{"compound": "double perovskite Nd2CoMnO6", "method": "r2SCAN+U", "volume [Å³ per atom]": 11.6}
{"compound": "ScTh3P2O3N", "space_group": "#44", "method": "r²SCAN", "volume [Å³ per atom]": 18.8}
{"compound": "La3Nb2Ge2", "space_group": "#129", "method": "r²SCAN", "volume [Å³ per atom]": 26.3}
{"compound": "Y2TaPdS6", "space_group": "#14", "method": "r2SCAN+rVV10", "volume [Å³ per atom]": 19.7}
{"compound": "InSbO3", "space_group": "#15", "method": "r2SCAN+rVV10", "volume [Å³ per atom]": 14.3}
{"compound": "CrBi3As", "space_group": "#1", "method": "r2SCAN+rVV10", "volume [Å³ per atom]": 27.9}
{"compound": "Bi2CuCoO6", "space_group": "#2", "method": "r2SCAN+U+rVV10", "volume [Å³ per atom]": 12.8}
{"compound": "In3SbS4", "space_group": "P21/m", "method": "r²SCAN", "volume [Å³ per atom]": 26.2}
{"compound": "Zn3Mo2N4", "space_group": "#156", "method": "r²SCAN", "volume [Å³ per atom]": 11.3}
{"compound": "Cu3ScO6", "space_group": "P63mc", "method": "r²SCAN", "volume [Å³ per atom]": 10.8}
{"compound": "CrFe5C3", "space_group": "#10", "method": "GGA-PBEsol", "volume [Å³ per atom]": 9.2}
{"compound": "ferrous titanate", "space_group": "#9", "measured": "FeTiO3 (R-3): volume = 10.53 Å³/atom (diffraction)", "method": "r2SCAN+U", "volume [Å³ per atom]": 10.5}
{"compound": "Ba3MoS6", "space_group": "P1", "method": "r²SCAN", "volume [Å³ per atom]": 29.6}
{"compound": "Al2SeF4", "space_group": "#4", "method": "r2SCAN+rVV10", "volume [Å³ per atom]": 15.4}
{"compound": "MoNi2P3", "space_group": "#187", "method": "r2SCAN+rVV10", "volume [Å³ per atom]": 12.9}
{"compound": "Al3TiN4", "space_group": "#215", "method": "r²SCAN", "volume [Å³ per atom]": 11.0}
{"compound": "Mn3AlSi2", "space_group": "#99", "method": "r²SCAN", "volume [Å³ per atom]": 13.8}
{"compound": "Mn ferrite", "space_group": "#148", "measured": "MnFe2O4 (Fd-3m): volume = 10.96 Å³/atom (diffraction)", "method": "r2SCAN+U", "volume [Å³ per atom]": 14.2}
{"compound": "RuPoBr6", "space_group": "#146", "method": "r2SCAN+rVV10", "volume [Å³ per atom]": 30.3}
{"compound": "Sc3Ge", "space_group": "#62", "method": "r²SCAN", "volume [Å³ per atom]": 22.3}
{"compound": "PdSi3", "space_group": "#36", "method": "r²SCAN", "volume [Å³ per atom]": 17.7}
{"compound": "ScNb2Pd", "space_group": "#51", "method": "r²SCAN", "volume [Å³ per atom]": 17.9}
{"compound": "BaSn2O5", "space_group": "#15", "method": "r²SCAN", "volume [Å³ per atom]": 15.6}
{"compound": "Ca38Mn7Bi15N15", "space_group": "#12", "method": "r2SCAN+rVV10", "volume [Å³ per atom]": 21.8}
{"compound": "ZnPdGa2Te5", "space_group": "#4", "method": "r2SCAN+rVV10", "volume [Å³ per atom]": 29.6}
{"compound": "CrWO3", "space_group": "#148", "method": "r2SCAN+U", "volume [Å³ per atom]": 10.8}
{"compound": "SnMo2Se5", "space_group": "P21/c", "method": "r2SCAN+rVV10", "volume [Å³ per atom]": 22.7}
{"compound": "Gd2NbO5", "space_group": "#99", "method": "r²SCAN", "volume [Å³ per atom]": 16.6}
{"compound": "Li5Mn7O16", "space_group": "#58", "method": "r2SCAN+U", "volume [Å³ per atom]": 9.7}
{"compound": "ZnGa2O2", "space_group": "#14", "method": "r²SCAN", "volume [Å³ per atom]": 12.6}
{"compound": "TiCr2In", "space_group": "#99", "method": "r²SCAN", "volume [Å³ per atom]": 16.3}
{"compound": "Ta4CrSi3", "space_group": "#140", "method": "r²SCAN", "volume [Å³ per atom]": 15.1}